First-principles data

Calculations on Fe2Mo2N (P4/mmm) with MACE-MPA-0 (machine-learned potential) yield a B0 of 205 GPa.

With SevenNet-l3i5 (machine-learned potential), we obtain for Pb2SnNbO6 (P4/mmm) a B0 of 136 GPa.

With PET-OMat-S (machine-learned potential), we obtain for ordered Ta3Ga0.5Al0.5 (Pm-3) a B0 of 180 GPa.

Calculations on HgSnZn2 (Cm) with MACE-MPA-0 (machine-learned potential) yield a B0 of 44 GPa.

Calculations on ordered BaPd2P0.5Sb1.5 (P4mm) with PET-OMat-S (machine-learned potential) yield a B0 of 49 GPa.

With GGA-PBEsol, we obtain for As3BBiIn3 (Amm2) a B0 of 55 GPa.

With GGA-PBE, we obtain for N2S2SiV2 (P-6m2) a B0 of 184 GPa.

With PBE+D3(BJ), we obtain for α-As a B0 of 57 GPa. Experimentally, it has a bulk modulus of 41.2 GPa (single crystal, single-crystal X-ray diffraction in helium at room temperature).